First-principles data

Calculations on TiMnRuAl [F-43m] with PET-OMat-S (machine-learned potential) (remark: without LO-TO splitting) yield a highest phonon wavenumber at q = 0 (without LO–TO splitting) of 327 cm⁻¹.
Calculations on ScCaB4 [P6/mmm] with PET-OMAD-S (machine-learned potential) (remark: without LO-TO splitting) yield a highest phonon wavenumber at q = 0 (without LO–TO splitting) of 669 cm⁻¹.
Calculations on WMo4S4Se6 [Cm] with rVV10 (remark: without LO-TO splitting) yield a highest phonon wavenumber at q = 0 (without LO–TO splitting) of 401 cm⁻¹.
Calculations on CuAuPtTi [I-4m2] with EAM (force field) (remark: without LO-TO splitting) yield a highest phonon wavenumber at q = 0 (without LO–TO splitting) of 254 cm⁻¹.
With DFT (PBEsol), we obtain for Cu2Ca3O5 [Immm] (remark: without LO-TO splitting) a highest phonon wavenumber at q = 0 (without LO–TO splitting) of 636 cm⁻¹.
With PET-OMAD-S (machine-learned potential), we obtain for SnPt5 [Cmmm] (remark: without LO-TO splitting) a highest phonon wavenumber at q = 0 (without LO–TO splitting) of 180 cm⁻¹.
Calculations on Cr2Zr2HfN5 [C2/m] with r2SCAN meta-GGA (remark: without LO-TO splitting) yield a highest phonon wavenumber at q = 0 (without LO–TO splitting) of 638 cm⁻¹.
With DFT (PBEsol), we obtain for Sn2AgPd [P-3m1] (remark: without LO-TO splitting) a highest phonon wavenumber at q = 0 (without LO–TO splitting) of 193 cm⁻¹.
With DFT (PBEsol), we obtain for Zr3Mn2Au [P4/mmm] (remark: without LO-TO splitting) a highest phonon wavenumber at q = 0 (without LO–TO splitting) of 240 cm⁻¹.
With MACE-MPA-0 (machine-learned potential), we obtain for MoRhPt [I4mm] (remark: without LO-TO splitting) a highest phonon wavenumber at q = 0 (without LO–TO splitting) of 226 cm⁻¹.
With PET-OMat-S (machine-learned potential), we obtain for Y2PTe [P63/mmc] (remark: without LO-TO splitting) a highest phonon wavenumber at q = 0 (without LO–TO splitting) of 291 cm⁻¹.
With DFT (PBEsol), we obtain for AlCrTi4C2 [P-6m2] (remark: without LO-TO splitting) a highest phonon wavenumber at q = 0 (without LO–TO splitting) of 647 cm⁻¹.
Calculations on Zn2HgS3 [P3m1] with Stillinger-Weber (force field) (remark: without LO-TO splitting) yield a highest phonon wavenumber at q = 0 (without LO–TO splitting) of 456 cm⁻¹.
Calculations on Al3NiNb2 [P63/mmc] with DFT (PBEsol) (remark: without LO-TO splitting) yield a highest phonon wavenumber at q = 0 (without LO–TO splitting) of 534 cm⁻¹.
With SevenNet-0 (machine-learned potential), we obtain for RhFe4Ti5 [P4/mmm] (remark: without LO-TO splitting) a highest phonon wavenumber at q = 0 (without LO–TO splitting) of 287 cm⁻¹.
With MACE-MPA-0 (machine-learned potential), we obtain for ZnCuPt2 [R-3m] (remark: without LO-TO splitting) a highest phonon wavenumber at q = 0 (without LO–TO splitting) of 221 cm⁻¹.
With rev-vdW-DF2, we obtain for HfS2Br2 [C2/m] (remark: without LO-TO splitting) a highest phonon wavenumber at q = 0 (without LO–TO splitting) of 511 cm⁻¹.
With DFT (PBEsol), we obtain for MgIn3Sn2 [Cmmm] (remark: without LO-TO splitting) a highest phonon wavenumber at q = 0 (without LO–TO splitting) of 162 cm⁻¹.
With SevenNet-l3i5 (machine-learned potential), we obtain for MnMo5Nb6 [Immm] (remark: without LO-TO splitting) a highest phonon wavenumber at q = 0 (without LO–TO splitting) of 206 cm⁻¹.
With DFT (PBEsol), we obtain for Cu4NiCo [P3m1] (remark: without LO-TO splitting) a highest phonon wavenumber at q = 0 (without LO–TO splitting) of 293 cm⁻¹.
With DFT (PBEsol), we obtain for ScGdO3 [P21/m] (remark: without LO-TO splitting) a highest phonon wavenumber at q = 0 (without LO–TO splitting) of 618 cm⁻¹. As measured, ScGdO3 (Pnma) has a highest zone-centre phonon of 669 cm⁻¹ (single crystal, polarized Raman scattering at room temperature).
With PET-OMat-S (machine-learned potential), we obtain for NiRb2Cl5 [I4mm] (remark: without LO-TO splitting) a highest phonon wavenumber at q = 0 (without LO–TO splitting) of 341 cm⁻¹.
Calculations on SnZnTl2Se4 [I-42m] with PET-OMat-S (machine-learned potential) (remark: without LO-TO splitting) yield a highest phonon wavenumber at q = 0 (without LO–TO splitting) of 235 cm⁻¹.
With DFT (PBEsol), we obtain for BiAlPt2Zr2 [I-42d] (remark: without LO-TO splitting) a highest phonon wavenumber at q = 0 (without LO–TO splitting) of 299 cm⁻¹.
With rVV10, we obtain for WSnS2Te2 [Cm] (remark: without LO-TO splitting) a highest phonon wavenumber at q = 0 (without LO–TO splitting) of 327 cm⁻¹.
Calculations on Zn3Cd2S2Se3 [R3m] with DFT (PBEsol) (remark: without LO-TO splitting) yield a highest phonon wavenumber at q = 0 (without LO–TO splitting) of 322 cm⁻¹.
Calculations on Sn2Al3FeY3 [P-62m] with PET-OMat-S (machine-learned potential) (remark: without LO-TO splitting) yield a highest phonon wavenumber at q = 0 (without LO–TO splitting) of 324 cm⁻¹.
With PET-OMat-S (machine-learned potential), we obtain for Ni2Fe3Mn2 [C2/m] (remark: not the ground state; without LO-TO splitting) a highest phonon wavenumber at q = 0 (without LO–TO splitting) of 265 cm⁻¹.
Calculations on Al2Cu4AgNi [R3m] with DFT (PBEsol) (remark: without LO-TO splitting) yield a highest phonon wavenumber at q = 0 (without LO–TO splitting) of 307 cm⁻¹.
Calculations on Al2Pt5Mg [I4/mmm] with DFT (PBEsol) (remark: without LO-TO splitting) yield a highest phonon wavenumber at q = 0 (without LO–TO splitting) of 362 cm⁻¹.
With DFT (PBEsol), we obtain for RaSr2F6 [I4/mmm] (remark: without LO-TO splitting) a highest phonon wavenumber at q = 0 (without LO–TO splitting) of 348 cm⁻¹.
With DFT (PBEsol), we obtain for AlZnCuPd [P4mm] (remark: without LO-TO splitting) a highest phonon wavenumber at q = 0 (without LO–TO splitting) of 305 cm⁻¹.